Calculated properties

Task: estimate the PET-OMat-S (machine-learned potential) result for RhIn2 [P4/mmm] (remark: without LO-TO splitting).
Answer: highest zone-center phonon frequency 196 cm-1

Q: What does EAM (force field) give for Ti4NiAg [Cmmm] (remark: doubtful: it relaxed to a cell whose proportions differ from the given one's by over 8%)?
A: The bulk modulus is 107 GPa.

Q: What does PBEsol give for SrCaSb [I4/mmm] (under 4 GPa)?
A: The lowest optical phonon at the zone centre (negative if imaginary) is 66.30 cm⁻¹.

Task: estimate the rMGGAC result for SrMgS2 [P4/mmm] (remark: doubtful).
Answer: mean electron effective mass 0.35 m_e

Q: What does r2SCAN give for Sr6Bi3IBr2 [C2/m] (+3% biaxial strain in the (001) plane)?
A: The volume is 40.3 Å³/atom.

Q: What does r2SCAN give for In7PAs4Sb2 [R3m]?
A: The volume is 30.0 Å³/atom.

Task: estimate the r2SCAN+D3(BJ) result for Ba2LaTaO6 [C2/m] (remark: without LO-TO splitting).
Answer: highest zone-center phonon frequency 791 cm-1

Q: What does HSE06 give for HgZn3SeTe3 [Pmm2]?
A: The longest distance from Te to its first shell of neighbours is 2.802 Å.

Q: What does HSE06 give for Rh5Pb [P2/m]?
A: The theoretical band gap is 0.00 eV.

Task: estimate the vdW-DF3-opt2 result for YPd2Al3 [P6/mmm].
Answer: volume 17.4 Å³/atom

Q: What does SevenNet-0 (machine-learned potential) give for YGaF6 [Fm-3m]?
A: The shear modulus (Hill average) is 36.70 GPa, the Young's modulus (Hill average) is 97.32 GPa, the elastic constant C11 is 218.0 GPa, the elastic constant C12 is 30.61 GPa, the elastic constant C44 is 17.23 GPa and the Poisson's ratio (Hill average) is 0.326.

Q: What does r2SCAN give for AlBP2 [Cm]?
A: The longitudinal speed of sound in a polycrystal is 9.207 km/s, the transverse speed of sound in a polycrystal is 5.541 km/s and the elastic Debye temperature is 726.6 K.

Q: What does r2SCAN give for LaHf3 [P-6m2]?
A: The volume is 24.9 Å³/atom.

Q: What does r2SCAN0 give for Sr2SnBi2 [Cmc2_1]?
A: The volume is 36.3 Å³/atom.

Q: What does HISS give for Hf2RuAl3 [R-3m]?
A: The lowest optical phonon at the zone centre (negative if imaginary) is 111.5 cm⁻¹.

Q: What does PBEsol+DMFT give for Cu3Au-type Mn3Ge (biaxial ε∥ = -1%, (001) plane)?
A: The largest lasting moment of a d shell in the paramagnet is 2.792 μB and the largest instantaneous moment of a d shell is 3.167 μB.

Task: estimate the PBEsol result for ScZrTi2P2 [I4mm].
Answer: lattice constant a 3.667 Å, lattice constant c 14.28 Å, density 5.085 g/cm³ and mean distance to the nearest neighbour 2.628 Å

Q: What does HSE06 give for Y2O3 (yttrium oxide) [Pbcn] (under 10 GPa)?
A: The theoretical band gap is 6.07 eV.
Experimentally, Y2O3 (Ia-3) at ambient pressure has an optical gap of 5.61 eV (polycrystal, Tauc analysis of the UV absorption edge).

Q: What does rSCAN give for NaCdP [F-43m]?
A: The volume is 21.6 Å³/atom.

Task: estimate the r2SCAN result for CaAl3Ge [Cm].
Answer: formation energy -0.26 eV/atom

Q: What does optPBE-vdW give for Na2CdZn3AlGaS8 [P1]?
A: The formation energy is -1.04 eV/atom.

Q: What does HSE06+D3(BJ) give for HfSeTe [P63mc]?
A: The volume is 26.6 Å³/atom.

Task: estimate the PBEsol result for LuF3 (lutetium fluoride) [Pm-3m] (starting from the Pm-3m structure).
Answer: static dielectric constant 6.5
As measured, LuF3 (Pnma) has a static permittivity of 16.11 (along c, 295 K, polarized infrared reflectance).

Task: estimate the PBEsol result for Zn3STe2 [Imm2].
Answer: bulk modulus 57 GPa

Task: estimate the LDA+U result for Ta3MoO6 [R3].
Answer: density of states within about 0.2 eV of the Fermi level 0.508 states/eV per atom

Q: What does HSE06 give for CuCdAlS3 [Cm] ((001) plane strained biaxially by +2%, remaining dimensions unchanged)?
A: The mean distance to the nearest neighbour is 2.327 Å, the shortest distance from Cd to its first shell of neighbours is 2.538 Å and the longest distance from Cd to its first shell of neighbours is 2.619 Å.

Q: What does SCAN give for LiZnN (lithium zinc nitride) [F-43m] (uniaxial strain ε = -1% along [111])?
A: The volume is 9.5 Å³/atom.
As measured, unstrained LiZnN (F-43m) has a volume of 9.67 Å³/atom (diffraction).

Q: What does PBEsol give for ScGeS [P4/nmm]?
A: The resistivity from phonons at 300 K (in the basal plane) is 14.84 μΩ cm, the resistivity from phonons at 300 K (along c) is 212.7 μΩ cm, the electron-phonon coupling constant λ is 0.670 and the electrons' mean free path at 300 K is 6.579 nm.

Q: What does PBE0-1/3 give for Mg5CdO6 [P-6m2]?
A: The theoretical smallest direct gap is 4.702 eV and the median energy of the optical transitions is 13.28 eV.

Q: What does r2SCAN give for V2O [P-3m1]?
A: The density of states within about 0.2 eV of the Fermi level is 0.645 states/eV per atom and the mean Fermi velocity is 2.624 10⁵ m/s.

Task: estimate the LAK result for YNbGa [P4/nmm].
Answer: density of states within about 0.2 eV of the Fermi level 0.486 states/eV per atom

Q: What does HSE06 give for orthorhombic bismuth metasilicate [Cmc2_1] (shear strain of +2.4% between the [001] and [010] directions)?
A: The theoretical smallest direct gap is 4.017 eV.